Calculated properties

Bi2S3 (space group P31c)
functional: HSE06
volume: 27 Å³ per atom
experiment: Bi2S3 (Pnma): volume 25.35 Å³/atom (diffraction)

C16H24B2P2 (space group P-1), pressurized to 1 GPa
functional: HSE06+D3(BJ)
theoretical smallest direct gap: 4.944 eV
hole mass (harmonic mean over directions): 1.789 m_e

PbCd4SSe4 (space group R3m)
functional: MACE-MPA-0 (machine-learned potential)
formation energy: -0.5 eV per atom

K2Se5 (space group C2/m)
functional: r2SCAN+D3(BJ)
volume: 28 Å³ per atom

Ti3Ni2In3 (space group P-62m)
functional: r2SCAN
net magnetic moment: 0.2 μB per atom

KMgCuSe2 (space group P2/c)
functional: PBEsol
formation energy: -0.9 eV per atom

Sc2Se2S (space group R3m)
functional: HSE06
theoretical band gap: 2.3 eV

FrAgSnCl2F4 (space group C2), under biaxial strain of -0.8% in the (001) plane
functional: HSE06
volume: 26 Å³ per atom

C6H14N4O4Te2 (space group P-1), at 0.5 GPa
functional: r2SCAN+D3(BJ)
remark: without LO-TO splitting
highest zone-center phonon frequency: 3544 cm⁻¹

C16H14IN3S2 (space group P1)
functional: r2SCAN+D3(BJ)
remark: doubtful
hole mass (harmonic mean over directions): 8.233 m_e

X2-Y2SiO5 (space group C2/c), +0.5% biaxial strain in the (010) plane
functional: CAM-B3LYP
theoretical smallest direct gap: 9.660 eV
experiment: unstrained Y2SiO5 (C2/c): optical gap 6.69 eV (8 K)

Ba2RuNbO6 (space group P4/mmm), P4/mmm order with 33% unlike pairs
functional: PET-OMat-S (machine-learned potential)
volume: 14 Å³ per atom